Relaxed structures from a DFT study of interstitial Ta in LaAlO3 (R-3c)

They can include metastable forms and reference structures, such as a clean host or a free molecule. Learned potentials proposed many of the starting structures, and made any amorphous part.

A periodic cell (Al40La40O120Ta, atomic moments summing to 0.8 μB), relaxed in r2SCAN:
201
Lattice="-2.6844 -4.6495 13.1107 8.0532 7.7492 8.7405 -13.4219 1.5498 4.3702" pbc="T T T"
O 1.423 2.424 3.237
La -5.38 -0.002 3.294
O -2.781 -0.019 3.342
La 0.027 0.013 3.295
O -1.255 2.184 3.279
Al -2.685 1.546 4.368
Al -13.351 1.582 4.414
Al -8.053 1.551 4.376
O -2.575 3.117 5.412
La -0.027 3.088 5.444
O 2.781 3.119 5.397
La -2.679 -1.547 5.491
O -6.795 0.669 5.489
O -1.423 0.676 5.502
O -9.471 0.916 5.469
O -4.115 0.917 5.458
O 1.255 0.915 5.461
La -5.369 3.098 5.46
Al 2.617 4.624 6.451
Al -10.73 0.006 6.572
Al -5.375 0.006 6.558
Al 0.001 0 6.563
O 4.094 3.797 7.523
O -9.312 -0.665 7.622
O -3.943 -0.661 7.622
La -2.699 1.546 7.639
La -8.052 1.552 7.649
O -3.951 3.734 7.641
O 1.371 3.741 7.625
O -1.29 3.943 7.577
O -6.627 3.981 7.621
O -6.637 -0.897 7.652
O -1.263 -0.924 7.652
O -10.846 1.533 7.698
O -5.499 1.536 7.667
O -0.142 1.517 7.669
O -9.306 3.733 7.652
Al -8.062 -1.535 8.74
Al -2.691 -1.538 8.746
Al -10.737 3.104 8.742
Al -5.369 3.098 8.734
Al -0.072 3.067 8.696
Ta 4.027 5.424 8.74
O -4.116 -2.149 9.829
O -13.275 0.011 9.832
La -10.734 0.015 9.843
O -7.94 0.036 9.806
La -5.379 0.022 9.826
O -2.557 0.013 9.81
La -0.011 -0.016 9.834
O -1.452 2.433 9.8
O -6.793 2.458 9.821
O -5.238 4.641 9.809
La -2.675 4.648 9.824
La -8.043 4.651 9.816
O -0.087 4.68 9.79
O 1.241 7.11 9.828
O -1.43 -2.42 9.869
O -9.482 2.248 9.886
O -4.116 2.212 9.858
O 1.222 2.174 9.871
O -1.44 6.92 9.877
O 6.682 7.108 9.856
O 3.959 7.051 9.958
La 2.255 4.37 10.186
Al -5.387 -3.012 10.9
Al -2.687 1.54 10.913
Al -8.05 1.554 10.927
Al -5.305 6.151 10.906
Al -0.064 6.248 10.945
Al 5.437 6.225 11.03
O -3.906 -3.724 11.98
O -0.127 -1.563 12.041
La -13.412 -1.547 12.006
O -10.891 -1.549 12.03
La -8.053 -1.524 12.009
O -5.487 -1.539 12.034
La -2.675 -1.534 12.019
O -9.317 0.641 12.025
O 1.432 0.599 12.022
O -3.938 0.652 12.023
O -12.002 0.891 12.004
O -6.62 0.872 11.988
O -1.255 0.871 11.982
La -10.737 3.104 12.028
La -5.342 3.081 12.012
O -2.777 3.075 12.037
O -6.61 5.289 12.023
O -1.284 5.323 12.046
O -3.929 5.479 11.974
La -2.695 7.751 12.027
O -0.131 7.758 12.041
O -8.14 3.045 12.053
La -0.081 3.069 12.08
O 4.108 5.306 12.071
O 1.354 5.554 12.09
O -5.282 7.719 12.061
O 2.578 2.996 12.16
Al -10.746 0 13.112
Al -5.36 0 13.109
Al 0.006 -0.011 13.104
Al -7.989 4.535 13.127
Al -2.688 4.653 13.116
Al 2.696 4.659 13.192
La -10.764 -3.081 14.208
La -5.37 -3.104 14.194
O -2.543 -3.067 14.181
O -7.966 -3.044 14.168
O -9.487 -0.873 14.233
O -4.105 -0.891 14.217
O -12.168 -0.653 14.198
O -6.789 -0.641 14.196
O -1.421 -0.626 14.199
O -10.62 1.538 14.188
La -8.054 1.524 14.211
O -5.215 1.549 14.191
La -2.695 1.545 14.213
La 2.689 1.536 14.2
O 0.131 1.573 14.157
O -6.76 3.716 14.217
O -1.416 3.775 14.226
O -9.45 3.924 14.221
O -4.098 4.004 14.199
O 1.264 4.026 14.236
La -5.348 6.213 14.199
O -2.576 6.221 14.191
La -0.012 6.207 14.215
O 2.818 6.225 14.205
O 3.955 3.787 14.259
O -7.837 6.124 14.302
O -4.078 8.456 14.273
Al -8.056 -1.553 15.294
Al -13.419 -1.54 15.308
Al -2.685 -1.549 15.288
Al -10.72 3.012 15.32
Al -5.361 3.094 15.299
Al 0.001 3.103 15.302
O -6.625 -2.248 16.335
O 1.414 2.412 16.331
O -9.313 -2.458 16.399
O -14.654 -2.432 16.421
O -11.99 -2.212 16.362
La -10.726 -0.022 16.395
O -8.166 -0.036 16.415
La -5.373 -0.015 16.379
O -2.831 -0.01 16.388
La -0.005 -0.003 16.359
O -6.62 2.172 16.391
O -1.264 2.184 16.375
O -9.306 2.377 16.369
O -3.939 2.451 16.371
La -8.072 4.642 16.393
O -5.516 4.639 16.402
O -0.137 4.636 16.421
O 5.238 4.627 16.434
La -2.682 4.655 16.399
La 2.68 4.662 16.391
O -3.939 6.837 16.405
O -6.604 7.101 16.407
Al 2.673 1.541 17.399
Al -8.044 1.535 17.481
Al -2.689 1.553 17.472
Al -5.364 6.196 17.489
O 2.791 3.203 18.432
O 1.261 0.893 18.52
O -7.915 3.114 18.54
La -13.407 -1.544 18.581
O -10.607 -1.536 18.554
O -1.448 0.649 18.554
O -12.163 0.661 18.598
O -6.794 0.666 18.599
O -9.469 0.897 18.568
O -4.114 0.913 18.556
La -5.371 3.096 18.565
O -2.537 3.111 18.559
La 0.019 3.107 18.57
O -4.114 5.298 18.59
O 1.253 5.372 18.592
O -6.789 5.566 18.586
O -1.433 5.577 18.571
Al -5.376 -0.006 19.649
Al -10.731 -0.006 19.663
Al -8.054 4.646 19.659
Al -2.692 4.656 19.662
La 3.114 1.829 20.405
La -8.042 1.542 20.748
O -0.216 1.626 20.66
O -9.317 3.723 20.725
O 1.397 3.825 20.74
O -6.637 3.974 20.736
O -1.293 4.033 20.744
O -10.871 1.524 20.756
O -5.477 1.528 20.771
La -2.705 1.536 20.763
O -3.954 3.746 20.763
Al -5.365 3.096 21.846
Al -0.064 3.215 21.835
O -9.407 2.194 22.871
O -6.769 2.426 22.915
La -7.973 4.679 22.88
O -5.276 4.674 22.925

A periodic cell (Al40La40O120Ta, charge +2, atomic moments summing to 0.8 μB), relaxed in r2SCAN:
201
Lattice="-2.6844 -4.6495 13.1107 8.0532 7.7492 8.7405 -13.4219 1.5498 4.3702" pbc="T T T"
La -5.368 0.037 3.254
O -2.848 0.005 3.27
La -0.01 -0.006 3.281
O -1.297 2.209 3.253
O 1.387 2.46 3.316
Al -8.058 1.537 4.372
Al -2.676 1.55 4.373
O -1.388 0.642 5.423
O -6.735 0.66 5.377
La -5.358 3.11 5.447
La -2.677 -1.527 5.465
O -9.435 0.859 5.491
O -4.054 0.89 5.484
O 1.295 0.892 5.486
O -7.902 3.048 5.501
O -2.51 3.09 5.475
La 0.009 3.108 5.457
O 2.846 3.097 5.468
Al -0.005 0.009 6.546
Al -5.375 0.088 6.509
Al 2.685 4.652 6.547
O -1.291 -0.876 7.613
O -6.782 -0.71 7.616
O -10.914 1.561 7.634
O -5.522 1.604 7.606
La -2.675 1.583 7.646
O -0.165 1.565 7.629
O -9.369 3.761 7.625
O -3.988 3.793 7.618
O 1.388 3.77 7.608
O -9.408 -0.643 7.701
O -3.977 -0.58 7.715
La -8.066 1.542 7.66
O -6.688 3.992 7.731
O -1.3 4.003 7.684
O 4.079 4.008 7.672
La 5.37 6.195 7.691
Al -10.748 3.102 8.735
Al -5.365 3.115 8.736
Al 0 3.11 8.728
Al -8.153 -1.507 8.765
Al -2.601 -1.514 8.765
O -1.359 -2.451 9.786
O -13.268 -0.003 9.838
La -10.762 0.018 9.834
O -2.485 0.014 9.84
La 0.011 0.006 9.81
O -9.445 2.215 9.799
O -4.061 2.207 9.789
O 1.299 2.211 9.759
O -5.2 4.64 9.849
La -2.678 4.654 9.838
O 0.171 4.651 9.833
La 2.682 4.657 9.787
O -1.4 6.84 9.806
O 3.972 6.843 9.807
O 1.283 7.103 9.842
O -7.936 0.01 9.859
La -5.391 0.155 9.946
O -6.738 2.409 9.869
O -1.377 2.455 9.867
La -8.056 4.615 9.855
O 6.664 7.08 9.87
O -4.007 -2.166 9.977
Al 2.684 1.569 10.817
Al -8.077 1.552 10.933
Al -2.673 1.559 10.924
Al -5.363 6.198 10.931
Al -0.007 6.203 10.918
Al 5.366 6.199 10.931
Al -5.37 -3.117 11.032
O 1.321 0.618 11.872
La -2.698 -1.554 12.039
O -0.202 -1.562 12.008
La -13.394 -1.533 12.021
O -10.9 -1.542 12.015
La -8.063 -1.536 12.03
O -9.355 0.664 11.992
O -3.994 0.661 11.982
O -12.043 0.893 12.037
O -6.664 0.894 12.047
La -10.748 3.104 11.987
O -8.213 3.107 11.999
La -5.368 3.13 12.042
O -2.858 3.109 12.005
La -0.007 3.087 11.996
O 2.52 3.102 11.974
O -6.653 5.298 12.007
O -1.282 5.299 12.002
O 4.073 5.314 11.981
O -3.97 5.561 12.043
O 1.385 5.583 12.026
La -2.692 7.747 12.011
O -5.541 7.75 12.015
O -0.17 7.762 11.999
O -3.985 -3.758 12.09
O -5.529 -1.553 12.054
O -1.327 0.903 12.063
Al 2.666 4.732 12.989
Al -10.736 0.01 13.089
Al -5.372 -0.008 13.13
Al -0.086 -0.034 13.083
Al -8.054 4.648 13.102
Al -2.692 4.654 13.105
Al -5.371 9.291 13.121
O 4.049 3.751 14.094
O -7.895 -3.105 14.22
La -5.36 -3.103 14.233
O -2.521 -3.112 14.22
O -9.444 -0.892 14.171
O -4.065 -0.891 14.182
O -12.114 -0.659 14.237
O -6.753 -0.662 14.227
O -1.395 -0.672 14.236
La -8.046 1.538 14.189
O -5.208 1.544 14.204
La -2.714 1.535 14.198
O 0.144 1.527 14.205
O -10.579 1.555 14.164
O -6.776 3.74 14.183
O -1.431 3.743 14.166
O -9.447 4.005 14.195
O -4.096 3.996 14.213
O 1.232 4.01 14.168
O -7.891 6.191 14.212
La -5.366 6.208 14.203
O -2.53 6.187 14.218
La -0.022 6.238 14.204
O 2.838 6.2 14.223
O -4.071 8.398 14.165
Al -13.435 -1.557 15.295
Al -8.031 -1.55 15.286
Al -2.681 -1.557 15.303
Al -5.365 3.096 15.293
Al -0.147 3.107 15.279
Ta 2.684 3.101 15.295
Al -2.703 7.749 15.297
La -10.718 -0.152 16.272
O -9.287 2.397 16.311
La -8.027 4.64 16.339
O -14.731 -2.453 16.351
O -9.37 -2.407 16.35
O -12.047 -2.205 16.43
O -6.663 -2.213 16.421
O -8.172 -0.008 16.359
La -5.346 -0.017 16.386
O -2.84 0.005 16.381
La -0.01 -0.02 16.385
O -6.629 2.204 16.363
O -1.309 2.21 16.365
O -3.971 2.454 16.413
O -5.529 4.653 16.379
La -2.726 4.672 16.396
O -0.17 4.682 16.377
O 5.222 4.674 16.383
O -4.006 6.862 16.358
O -6.685 7.09 16.432
O 1.318 2.45 16.494
La 2.699 5.274 16.826
Al -7.954 1.509 17.454
Al -2.677 1.549 17.479
Al -5.377 6.202 17.481
Al 2.701 1.469 17.599
La -10.754 2.479 18.136
O -12.13 0.583 18.504
O -6.7 0.645 18.518
O -1.37 0.661 18.528
O -4.085 5.297 18.546
La -13.433 -1.581 18.573
O -9.326 0.713 18.603
O -4.048 0.889 18.602
O 1.294 0.888 18.608
O -7.884 3.069 18.582
La -5.328 3.079 18.564
O -2.526 3.098 18.581
La -0.028 3.112 18.62
O 2.847 3.1 18.614
O 1.232 5.354 18.65
O -6.746 5.541 18.595
O -1.425 5.547 18.596
Al -10.733 -0.086 19.71
Al -5.351 0.003 19.663
Al -7.908 4.644 19.68
Al -2.69 4.655 19.667
O -10.893 1.551 20.736
O -5.524 1.564 20.742
O -0.164 1.561 20.747
O -3.959 3.755 20.746
La -8.032 1.514 20.755
La -2.688 1.544 20.757
O -9.287 3.742 20.791
O 1.392 3.746 20.764
O -6.624 4.008 20.793
O -1.279 4.012 20.776
Al -5.362 3.098 21.854
Al 0 3.103 21.857
O -9.44 2.168 22.933
La -2.687 4.622 22.917
O -6.773 2.452 22.957
O -5.197 4.643 22.954
La -8.048 4.665 22.962

A periodic cell (Al40La40O120Ta, charge +4, atomic moments summing to 0.7 μB), relaxed in r2SCAN:
201
Lattice="-2.6844 -4.6495 13.1107 8.0532 7.7492 8.7405 -13.4219 1.5498 4.3702" pbc="T T T"
O -1.322 2.181 3.22
La -5.37 0.022 3.301
O -2.851 -0.041 3.322
La -0.037 -0.004 3.284
O 1.36 2.412 3.324
Al -8.042 1.625 4.343
Al -2.686 1.542 4.375
O -1.365 0.683 5.44
O -2.54 3.127 5.416
O 2.861 3.108 5.425
La -2.665 -1.537 5.463
O -6.644 0.869 5.476
O -4.013 0.9 5.541
O 1.319 0.896 5.54
La -5.355 3.108 5.478
La -0.017 3.077 5.453
O -9.439 0.98 5.574
Al 0.002 -0.012 6.549
Al 2.686 4.633 6.548
Al -10.827 0.027 6.601
Al -5.275 0.045 6.589
Al -2.684 4.637 6.556
O -1.292 -0.926 7.609
O -3.957 -0.734 7.645
La -2.669 1.546 7.647
O -3.991 3.75 7.605
O 1.384 3.713 7.556
O -9.387 3.753 7.595
O -1.318 3.919 7.647
O -10.951 1.536 7.693
O -5.463 1.526 7.723
O -0.152 1.501 7.673
O -6.694 3.933 7.683
O 4.067 3.958 7.669
O 2.514 6.16 7.683
La 5.386 6.184 7.673
O -6.596 -0.87 7.761
O -9.433 -0.641 7.822
La -8.028 1.702 7.779
Al 0.01 3.088 8.659
Al -2.666 -1.559 8.751
Al -10.759 3.069 8.761
Al -5.344 3.096 8.755
Al -8.062 -1.54 8.901
La -0.005 -0.137 9.74
O 0.161 4.656 9.73
O -1.373 -2.411 9.835
O -13.287 0.012 9.808
O -2.551 0.005 9.794
O -9.421 2.221 9.813
O -4.054 2.238 9.83
O 1.333 2.199 9.768
La -2.692 4.621 9.801
La 2.704 4.628 9.798
O -5.207 4.662 9.81
O -1.372 6.896 9.831
O 3.986 6.857 9.823
O -4.082 -2.204 9.866
La -10.757 0.006 9.88
O -7.88 0.006 9.886
La -5.364 0.011 9.865
O -6.742 2.445 9.896
O -1.371 2.399 9.852
La -8.034 4.662 9.876
O 1.33 7.093 9.921
O 6.67 7.089 9.889
Al 0.005 6.223 10.835
Al -2.727 1.51 10.915
Al -5.356 6.189 10.937
Al 5.353 6.189 10.932
Al -8.054 1.532 10.965
La 0.06 2.654 11.698
O 1.349 0.606 11.921
O -1.29 5.191 11.882
O -3.983 -3.795 12.041
La -2.693 -1.6 12.011
O -9.368 0.637 11.982
O -3.995 0.612 11.984
O -12.047 0.838 12.048
O -1.326 0.78 12.031
La -10.727 3.074 12.012
La -5.394 3.084 12.015
O -6.665 5.276 11.978
O 4.029 5.283 11.96
O 1.292 5.365 12
O -3.979 5.51 12.042
La -2.671 7.75 12.041
O -10.898 -1.597 12.072
La -8.059 -1.558 12.076
O -5.535 -1.595 12.056
O -0.152 -1.63 12.072
O -6.671 0.865 12.07
O -2.865 3.034 12.058
O 2.56 3.013 12.059
O -8.201 3.07 12.052
O -5.527 7.708 12.064
O -0.125 7.689 12.12
Al 0.001 -0.107 13.112
Al -10.725 -0.018 13.118
Al -5.388 -0.035 13.114
Al -8.045 4.631 13.116
Al -2.769 4.637 13.094
Al 2.749 4.64 13.095
Al -0.043 4.891 13.094
Al -5.371 9.284 13.119
O -1.282 3.815 13.978
O 0.185 1.523 14.136
O 1.252 4.061 14.119
La -10.741 -3.094 14.197
O -7.891 -3.095 14.184
La -5.369 -3.119 14.215
O -2.527 -3.088 14.176
O -9.419 -0.874 14.188
O -4.052 -0.863 14.179
La -2.803 1.448 14.152
O -10.568 1.547 14.17
La -8.033 1.53 14.208
La 2.822 1.473 14.171
O -5.216 1.552 14.183
O -6.723 3.781 14.189
O 3.944 3.798 14.237
O -7.905 6.203 14.181
La -5.399 6.202 14.204
O -2.502 6.22 14.197
O 2.782 6.255 14.161
O -4.069 8.425 14.186
O -12.106 -0.666 14.266
O -6.74 -0.666 14.269
O -1.368 -0.654 14.277
O -9.409 3.982 14.256
O -4.014 3.979 14.293
La -0.009 6.855 14.694
Al -13.421 -1.583 15.304
Al -8.049 -1.567 15.306
Al -2.697 -1.568 15.301
Al -10.671 3.049 15.27
Al -5.368 3.082 15.31
Ta 0.003 3.06 15.343
O -14.726 -2.495 16.338
O -9.379 -2.452 16.311
O -6.682 2.189 16.337
O -1.38 2.177 16.307
O -4.04 6.839 16.341
O -12.05 -2.277 16.397
O -6.697 -2.276 16.423
La 0.012 -0.159 16.442
La -10.721 -0.025 16.37
O -8.188 -0.047 16.439
La -5.389 -0.031 16.401
O -2.862 -0.029 16.419
O -9.363 2.354 16.411
O -4.002 2.406 16.431
O 1.45 2.436 16.411
La -8.03 4.636 16.375
O -5.511 4.62 16.431
O -0.187 4.684 16.434
O -6.709 7.04 16.417
O 5.239 4.601 16.45
La -2.822 4.704 16.467
La 2.805 4.725 16.469
Al -8.029 1.526 17.477
Al -2.733 1.519 17.507
Al 2.736 1.522 17.519
Al -5.408 6.203 17.497
O -10.591 -1.481 18.513
O -1.365 0.682 18.521
O -7.937 3.132 18.517
O -2.511 3.113 18.534
O 2.857 3.107 18.545
La -13.433 -1.568 18.58
O -12.099 0.696 18.554
O -6.728 0.715 18.57
O -9.4 0.902 18.649
O 1.305 0.915 18.613
La -5.394 3.074 18.59
O -4.068 5.329 18.557
O 1.284 5.271 18.586
O -6.768 5.546 18.629
O -4.058 0.899 18.653
O -1.381 5.535 18.677
La -0.004 3.082 18.752
Al -10.732 0.006 19.66
Al -8.054 4.636 19.678
Al -2.688 4.632 19.689
Al 2.685 4.626 19.686
La -2.706 1.528 20.743
O -9.347 3.712 20.715
O -3.99 3.719 20.704
O 1.385 3.703 20.732
O -10.9 1.528 20.795
La -8.027 1.532 20.781
O -5.502 1.5 20.821
O -6.67 3.922 20.76
O -1.304 3.93 20.8
La -5.373 6.155 20.753
Al -5.365 3.085 21.859
Al 0.004 3.08 21.894
O -9.419 2.209 22.941
O -5.223 4.666 22.897
O -6.737 2.446 23.009
La -8.029 4.62 22.965

A periodic cell (Al16La16O48Ta, charge +1, atomic moments summing to 1.6 μB), relaxed in r2SCAN with forces of up to 0.17 eV/Å left:
81
Lattice="-5.3688 3.0997 8.7405 -5.3688 -3.0997 -8.7405 0 -6.1993 8.7405" pbc="T T T"
La -5.393 -2.986 -5.395
Al -5.378 -6.18 -4.301
O -5.449 -4.542 -3.36
O -4.044 -2.254 -3.267
O -6.719 -2.18 -3.206
Al -5.377 -3.08 -2.174
O -4.051 -3.965 -1.181
La -5.376 -6.173 -1.104
O -6.701 -3.888 -1.123
La -8.085 -1.537 -1.087
La -2.681 -1.525 -1.096
O -5.308 -1.632 -0.972
Al -5.38 -9.199 -0.039
Al -7.949 -4.62 -0.008
Al -2.809 -4.625 -0.011
Al -5.378 -0.046 0.02
O -5.45 -7.613 0.953
O -8.117 -2.986 1
O -2.766 -2.985 0.991
O -4.056 -5.354 1.105
La -5.379 -3.071 1.087
O -6.723 -0.706 1.109
O -1.414 -0.599 1.122
O -6.706 -5.279 1.161
O -9.381 -0.551 1.196
O -4.054 -0.638 1.175
Al -5.38 -6.165 2.155
Al -7.997 -1.49 2.201
Al -2.764 -1.49 2.198
O -4.038 -7.065 3.187
O -6.713 -6.993 3.246
O -6.701 -2.401 3.165
O -4.073 -2.317 3.211
O -5.309 -4.704 3.342
La -8.062 -4.614 3.263
La -2.695 -4.605 3.276
O -1.439 -2.364 3.329
La -5.374 0.02 3.266
O -9.337 -2.295 3.363
O -7.959 -0.04 3.389
O -2.657 -0.037 3.391
Al -5.38 -3.065 4.28
O -8.167 -6.105 5.33
O -2.731 -6.109 5.329
O -5.448 -1.461 5.343
La -5.363 -6.261 5.377
O -6.79 -3.85 5.357
O -3.95 -3.782 5.391
La -2.693 -1.541 5.441
O -1.315 -3.83 5.511
La -8.063 -1.532 5.457
O -6.715 0.93 5.523
O -4.041 0.857 5.467
O -9.426 -3.745 5.555
Al -8.13 -4.656 6.52
Al -2.625 -4.656 6.522
Al -5.378 0.102 6.455
La -5.38 -3.645 7.257
O -6.746 -5.595 7.525
O -1.335 -5.506 7.545
O -3.938 -0.792 7.487
O -6.816 -0.721 7.542
O -3.975 -5.546 7.599
O -9.404 -5.44 7.611
O -8.009 -3.158 7.72
O -2.623 -3.159 7.729
O -5.317 1.536 7.74
Ta -5.381 -1.522 8.731
O -5.442 -4.582 9.723
La -8.044 -4.604 9.804
La -2.707 -4.619 9.816
O -3.943 -2.322 9.919
O -6.819 -2.254 9.975
La -5.381 0.597 10.205
Al -5.379 -3.146 11.006
O -4.041 -3.976 11.937
O -6.714 -3.904 11.993
O -5.307 -1.585 12.119
Al -8.041 -4.625 13.101
Al -2.715 -4.62 13.1
La -5.381 -3.069 14.196

A periodic cell (Al40La40O120Ta, charge +1, atomic moments summing to 1.6 μB), relaxed in r2SCAN:
201
Lattice="-2.6844 -4.6495 13.1107 8.0532 7.7492 8.7405 -13.4219 1.5498 4.3702" pbc="T T T"
O -1.29 2.151 3.236
O -2.829 -0.054 3.346
La -0.001 -0.008 3.286
O 1.386 2.367 3.253
Al -2.681 1.546 4.375
Al -8.056 1.556 4.363
O -6.741 0.761 5.441
La -5.372 3.124 5.447
O -2.537 3.148 5.395
O 2.806 3.148 5.389
O -1.403 0.705 5.49
O -9.422 0.926 5.538
O -4.065 0.944 5.501
O 1.285 0.929 5.515
La -0.001 3.099 5.466
Al -5.371 0.08 6.449
Al -10.747 0.002 6.554
Al -0.005 0.003 6.554
Al 2.676 4.644 6.557
O -6.805 -0.833 7.493
O -1.272 -0.929 7.592
O -9.407 -0.745 7.633
O -3.917 -0.702 7.566
O -9.358 3.704 7.585
O 1.383 3.72 7.59
O -3.984 3.753 7.569
O -6.669 3.92 7.612
O -1.299 3.925 7.631
O 4.061 3.935 7.644
O -10.881 1.489 7.732
La -8.047 1.545 7.656
O -5.475 1.534 7.709
O -0.14 1.501 7.718
La -2.68 1.574 7.653
O 2.537 6.15 7.716
La 5.372 6.174 7.664
Ta -5.369 -1.55 8.74
Al -2.552 -1.556 8.739
Al -10.748 3.098 8.738
Al 0.002 3.106 8.736
Al -5.358 3.181 8.697
O -5.248 4.743 9.729
O 0.138 4.712 9.748
O -1.332 -2.355 9.848
O -13.286 0.049 9.758
La -10.766 0.015 9.842
La 0.028 0.011 9.836
O -7.975 0.069 9.78
O -2.555 0.073 9.758
O 1.302 2.265 9.836
La -8.071 4.65 9.846
La -2.675 4.669 9.835
La 2.684 4.653 9.808
O 3.982 6.918 9.84
O -9.463 2.289 9.854
O -3.979 2.431 9.856
O -6.771 2.531 9.908
O -1.353 2.49 9.894
O -1.386 6.932 9.857
O 1.29 7.148 9.876
O 6.68 7.113 9.91
O -3.934 -2.267 9.987
La -5.388 0.574 10.224
Al -2.603 1.587 10.946
Al 2.69 1.557 10.909
Al -5.366 6.213 10.917
Al 0.001 6.209 10.914
Al 5.367 6.196 10.922
Al -8.142 1.579 10.956
O 4.066 5.275 11.923
O -3.998 -3.861 12.04
La -8.06 -1.534 12.036
La -2.669 -1.545 12.05
O -9.39 0.635 11.967
O 1.404 0.618 11.977
O -12.041 0.831 12.006
O -1.265 0.808 11.972
La -10.762 3.106 12.02
La 0.011 3.103 12.011
O 2.544 3.054 12.047
O -6.673 5.273 11.962
O -1.284 5.277 11.969
O -3.984 5.452 11.984
O 1.395 5.495 11.961
La -2.687 7.759 12.009
La 2.68 7.76 11.979
O -10.873 -1.599 12.093
O -5.493 -1.596 12.12
O -0.121 -1.615 12.111
O -3.918 0.676 12.086
O -6.75 0.867 12.134
O -8.229 3.068 12.087
O -2.766 3.057 12.114
La -5.349 3.215 12.116
O -5.494 7.684 12.107
O -0.135 7.698 12.094
Al 2.688 4.664 13.012
Al -10.74 0.005 13.114
Al -0.012 -0.009 13.109
Al -8.069 4.648 13.113
Al -2.673 4.658 13.112
Al -5.366 9.293 13.119
Al -5.373 -0.015 13.209
O -7.908 -3.046 14.135
O -2.551 -3.049 14.129
La 2.664 1.435 14.105
O -10.606 1.605 14.139
O 0.08 1.592 14.107
O 4.066 3.782 14.087
O 1.233 3.974 14.137
O -7.904 6.244 14.129
O 2.808 6.245 14.102
O -2.564 6.264 14.111
La -10.736 -3.093 14.196
La -5.366 -3.109 14.241
O -9.425 -0.818 14.209
La -2.697 1.547 14.213
La -8.062 1.555 14.219
O -5.229 1.595 14.175
O -6.752 3.81 14.203
O -4.089 4.031 14.245
La -5.371 6.227 14.219
La -0.016 6.193 14.172
La 5.376 6.183 14.186
O -4.06 8.487 14.218
O -4.08 -0.845 14.261
O -12.1 -0.619 14.276
O -6.75 -0.626 14.299
O -1.401 -0.629 14.252
O -1.421 3.841 14.251
O -9.432 4.027 14.261
Al -13.413 -1.552 15.298
Al -2.685 -1.56 15.308
Al -8.051 -1.547 15.3
Al -5.375 3.092 15.313
Al -0.083 3.063 15.276
La 2.704 4.074 15.996
O -14.738 -2.476 16.314
O -9.365 -2.464 16.312
O -6.675 2.172 16.331
O -1.333 2.161 16.329
O -4.006 6.817 16.316
O -12.046 -2.288 16.373
O -6.666 -2.268 16.381
La -10.736 -0.029 16.372
La -5.368 -0.005 16.415
La -0.011 -0.019 16.389
O 1.295 2.22 16.366
O -9.355 2.389 16.389
O -3.988 2.384 16.386
La -8.044 4.644 16.374
La -2.712 4.638 16.387
O 5.29 4.58 16.441
O -6.682 7.017 16.384
O -2.823 -0.063 16.474
O -8.201 -0.046 16.463
O -5.5 4.594 16.453
O -0.129 4.576 16.464
Al -2.687 1.544 17.485
Al 2.672 1.468 17.525
Al -8.037 1.551 17.479
Al -5.366 6.194 17.478
Al -0.133 6.205 17.482
O -10.612 -1.485 18.485
O -7.877 3.131 18.505
O -2.545 3.148 18.504
O 2.79 3.115 18.512
La -13.421 -1.559 18.582
O -12.122 0.746 18.607
O -6.745 0.714 18.578
O -1.387 0.724 18.592
O -9.434 0.926 18.63
O -4.068 0.93 18.631
La -5.345 3.094 18.572
La -0.004 3.075 18.569
O -4.065 5.368 18.586
O -6.716 5.564 18.626
O -1.413 5.578 18.63
O 1.299 0.896 18.653
O 1.232 5.352 18.655
Al -7.964 4.62 19.636
Al -10.741 -0.013 19.675
Al -5.36 0.005 19.665
Al -2.679 4.646 19.668
Al 2.686 4.568 19.773
La -8.037 1.549 20.745
O -9.336 3.668 20.684
O -3.97 3.721 20.706
O 1.38 3.704 20.72
O -6.644 3.91 20.738
O -1.281 3.944 20.732
O -5.491 1.501 20.832
La -2.684 1.55 20.756
La -5.341 6.185 20.751
O -10.859 1.456 20.863
Al -0.004 3.103 21.847
Al -5.359 3.1 21.854
La -8.06 4.653 22.935
O -5.226 4.71 22.86
O -9.438 2.279 22.98
O -6.749 2.495 23.006

A periodic cell (Al16La16O48Ta, atomic moments summing to 0.8 μB), relaxed in r2SCAN with forces of up to 0.12 eV/Å left:
81
Lattice="-5.3688 3.0997 8.7405 -5.3688 -3.0997 -8.7405 0 -6.1993 8.7405" pbc="T T T"
La -5.295 -3.136 -5.446
Al -8.051 -1.544 -4.317
O -4.119 -2.26 -3.376
O -5.396 -4.619 -3.333
O -6.81 -2.332 -3.155
Al -5.376 -3.089 -2.193
O -3.948 -3.844 -1.215
La -5.362 -6.202 -1.1
O -5.348 -1.597 -1.066
La -2.668 -1.55 -1.101
La -8.047 -1.538 -1.111
O -6.602 -3.922 -1.034
Al -7.993 -4.556 -0.009
Al -2.73 -4.611 0.01
Al -5.409 -0.086 -0.032
Al -10.674 -0.03 -0.048
O -5.252 -7.728 1.041
O -4.111 -5.346 1.009
O -8.05 -3.046 1.029
O -1.346 -0.87 0.982
O -6.801 -0.721 0.993
La -5.355 -3.1 1.071
O -2.756 -3.096 1.077
O -6.751 -5.412 1.18
O -9.455 -0.802 1.173
O -4.101 -0.8 1.177
Al -5.302 -6.155 2.185
Al -8.027 -1.552 2.153
Al -2.679 -1.611 2.184
O -6.592 -2.305 3.118
O -3.894 -6.936 3.154
La -8.048 -4.673 3.238
O -1.236 -2.337 3.158
La -5.341 0.012 3.244
O -5.305 -4.655 3.275
La -2.68 -4.639 3.256
O -9.284 -2.382 3.336
O -3.919 -2.379 3.333
O -8.009 -0.02 3.29
O -6.556 -6.999 3.414
O -2.62 -0.082 3.377
Al -5.353 -3.096 4.28
O -6.849 -3.838 5.289
O -5.411 -1.461 5.328
O -8.103 -6.183 5.425
O -2.681 -6.171 5.377
O -1.424 -3.818 5.353
La -8.106 -1.506 5.405
O -4.115 0.837 5.37
La -5.357 -6.168 5.466
O -4.101 -3.885 5.496
La -2.691 -1.554 5.456
O -6.798 0.792 5.541
O -9.51 -3.899 5.552
Al -2.628 -4.684 6.439
Al -8.101 -4.683 6.517
Al -5.356 0.069 6.519
La -5.79 -2.858 7.269
O -6.651 -5.429 7.519
O -1.23 -5.416 7.529
O -3.933 -0.739 7.526
O -3.946 -5.625 7.556
O -2.549 -3.066 7.568
O -5.28 1.556 7.622
O -9.291 -5.494 7.695
O -8.148 -3.114 7.665
O -6.689 -0.673 7.72
Ta -4.018 -3.87 8.722
La -8.041 -4.639 9.804
La -5.366 0.008 9.801
O -5.49 -4.673 9.871
O -6.804 -2.321 9.916
O -4.087 -2.115 9.887
La -2.243 -4.885 10.175
Al -5.406 -3.057 11.004
O -3.935 -3.86 11.945
O -6.61 -3.923 12.088
O -5.351 -1.572 12.068
Al -8.035 -4.63 13.087
Al -5.368 -0.012 13.095
La -5.354 -3.1 14.186
